First-principles data

crystal; symmetry; case; theory; remark; result; experimental value
NiCdCuAl; F4̄3m; -; r²SCAN; doubtful: it includes the strain energy of another functional's geometry; energy of formation 0.04 eV per atom; -
MnFe₂; C2/m; -2.4% biaxial strain in the (010) plane; GGA-PBEsol; doubtful; energy relative to the unstrained cell 13.65 meV/atom; -
SrCuZnGe₂; I4̄m2; -0.75% biaxial strain in the (001) plane; GGA-PBE; -; "density of states within about 0.2 eV of the Fermi level 0.233 states/eV per atom; energy relative to the unstrained cell 0.802 meV/atom; mean in-plane stress, positive in tension -0.932 GPa"; -
SrNi2Ge2; I4/mmm; -; GGA-PBEsol; -; resistivity times mean free path, ρλ (along c) 12.26 10⁻¹⁶ Ω m²; -
Zr₂S₃Se; P3m1; -; rVV10; -; lowest optical phonon at the zone centre (negative if imaginary) 27.85 cm⁻¹; -
NaLiVO₂; Cm; +1.5% uniaxial strain along [010], other dimensions held; GGA-PBE; -; net moment 0.00 μB per atom; -
anatase TiO2; I41/amd; -3% biaxial strain in the (100) plane, other dimensions held; HSEsol; -; theoretical smallest direct gap 4.058 eV; unstrained TiO2 (anatase, I41/amd): smallest direct gap 3.5 eV
CdZnS₂; P3m1; -; GGA-PBEsol; -; static permittivity 9.4; -
Sc2TaNbO8; C2; -; B3LYP; -; theoretical smallest direct gap 5.479 eV; -
Au₃Sb; P6̄m2; -; optB88-vdW; doubtful; mean Fermi velocity 9.657 10⁵ m/s; -
Ag6STeI2; C2; -; GGA-PBE; -; hole mass (harmonic mean over directions) 0.811 m_e; -
HfSnS2Se2; P3m1; -4.5% biaxial strain in the (0001) plane, other dimensions held; PET-MAD-S 1.6+D3(BJ) (machine-learned potential); -; "energy relative to the unstrained cell 52.74 meV/atom; mean in-plane stress, positive in tension -8.292 GPa"; -
wurtzite indium nitride; -; -; GFN1-xTB (tight binding); -; volume 17.4 Å³ per atom; volume 15.39 Å³/atom (diffraction)
hafnium carbide; Fm3̄m; on the lattice of HfN; GGA-PBE; -; "mean distance to the nearest neighbour 2.267 Å; mean distance from the C site to its 6 nearest neighbours 2.267 Å"; -
SnGeS₂; Cm; -; MACE-MPA-0 (machine-learned potential); -; "shear modulus (Hill average) 14.27 GPa; Young's modulus (Hill average) 37.67 GPa; Poisson's ratio (Hill average) 0.320; longitudinal speed of sound in a polycrystal 3.434 km/s; transverse speed of sound in a polycrystal 1.768 km/s; elastic Debye temperature 206.6 K"; -
LaAlSc2O6; P-3m1; -; GGA-PBE; -; energy of formation -3.04 eV per atom; -